Benchmark for Cs13Nb2In6As10 (P-1)

Density: calculated: r2SCAN+rVV10 4.83 g/cm³ | experiment: 4.874 g/cm³ (triclinic, calculated from X-ray cell)
Volume: calculated: r2SCAN+rVV10 37.14 Å³/atom | experiment: 36.84 Å³/atom (293 K, diffraction)